1. SnMnN2 [C2/m, no. 12], under biaxial strain of +2.4% in the (010) plane, other dimensions fixed: DFT (PBE) net moment 0.0 μB/atom
2. BC8 carbon, +2.4% (110) biaxial strain: SevenNet-l3i5+D3(BJ) (machine-learned potential) volume 6 Å³/atom; vs measured: unstrained C (Fd-3m): volume = 5.67 Å³/atom (323 K, diffraction)
3. GaScS2Se [P2/m, no. 10]: PET-OMat-S (machine-learned potential) volume 23 Å³/atom
4. Ge5Sn7 [Cm, no. 8]: PET-MAD-S 1.6 (machine-learned potential) bulk modulus 48 GPa
5. wurtzite silicon carbide, initialized in the wurtzite phase: PET-OMat-S (machine-learned potential) shear modulus (Hill average) 186.4 GPa, Young's modulus (Hill average) 431.0 GPa, elastic constant C11 490.0 GPa, elastic constant C12 99.67 GPa, elastic constant C13 39.48 GPa, elastic constant C33 542.1 GPa; vs measured: SiC (hexagonal (α), P63mc): shear modulus = 168.3 GPa (293 K); SiC (α, hexagonal, P63mc): Young's modulus = 480 GPa
6. Re2O4Cl5 [P1, no. 1], under biaxial strain of +1.5% in the (001) plane, other dimensions fixed: DFT (PBEsol) (remark: doubtful) mean electron mass 4.00 m_e
7. TiSO5 [Pnma]: DFT (r2SCAN) computed band gap 2.6 eV
8. GeSnSSe3, sheet: DFT (PBEsol) (remark: doubtful) electron affinity 5.6 eV
9. 2H-aluminum nitride, +1.5% (0001) biaxial strain: DFT (PBE) lowest optical phonon at the zone centre (negative if imaginary) 241.9 cm⁻¹, mean electronic relative permittivity 4.585; vs measured: unstrained AlN (P63mc): electronic permittivity = 4.6
10. ordered Cs0.5Rb0.5H [P4/mmm, no. 123]: PET-OMAD-S (machine-learned potential) elastic constant C44 6.27 GPa, Poisson's ratio (Hill average) 0.246, longitudinal speed of sound in a polycrystal 2.727 km/s, transverse speed of sound in a polycrystal 1.583 km/s, elastic Debye temperature 171.1 K
11. Hg3AsSe4I [P6_3mc, no. 186]: PET-MAD-S 1.6+D3(BJ) (machine-learned potential) volume 29 Å³/atom
12. VNb2Ta2N5 [C2/m, no. 12]: SevenNet-l3i5 (machine-learned potential) energy of formation -1.0 eV/atom
13. ordered Sn1.5Ge1.5N4 [R-3m, no. 166]: MACE-MPA-0 (machine-learned potential) volume 12 Å³/atom
14. zinc-blende Si0.5Ge0.5: DFT (r2SCAN) longitudinal speed of sound in a polycrystal 6.595 km/s, transverse speed of sound in a polycrystal 4.047 km/s, elastic Debye temperature 479.8 K
15. SnGeO4 [P21/c]: PET-MAD-S 1.6 (machine-learned potential) lowest optical phonon at the zone centre (negative if imaginary) 68.63 cm⁻¹
16. ordered In0.5Al0.5N [Cm, no. 8]: DFT-LDA mean electron mass 0.18 m_e